DFT results

formula  space group  case  theory  remark  computed energy band gap [eV]  measured
NbB  -  thin (001)-oriented layer, thickness ≈ 8 Å, Mo substituted for the outermost Nb  DFT-LDA  -  0.00  -
α-MoTe2  -  2D sheet, N = 4 layers  r²SCAN  -  0.96  MoTe2 (2H, P63/mmc): optical gap = 0.96 eV (few layers, film, 3 layers, 8 K, FTIR transmittance)
BCT-ZnO(100) surface  -  thickness t = 5.5 Å  HSE06@PBE  -  3.23  bulk ZnO (phase not stated): band gap = 3.4 eV (Zn-excess phosphor)
Sr3Ca  Pm-3m  -  GGA-PBE  -  0.00  -
cubic GeTe  Fm-3m  (100) surface, 12.0 Å film  rVV10  doubtful: the cells may differ in a second way, such as a distortion that only some of them made, so their differences needn't come from the stated change  0.46  bulk GeTe (distorted rock salt, R3m): band gap = 0.6 eV
RhMnS4(010) surface  P21/c  thickness t = 8.2 Å  GGA-PBEsol  doubtful  0.00  -
SrCaMo2O8  I-4  -  GGA-PBEsol  -  3.51  -
GaAl2As3  -  (010) film, about 12 Å thick ({110} on the underlying cubic axes), with Sb for the outermost As  GGA-PBE  -  0.58  -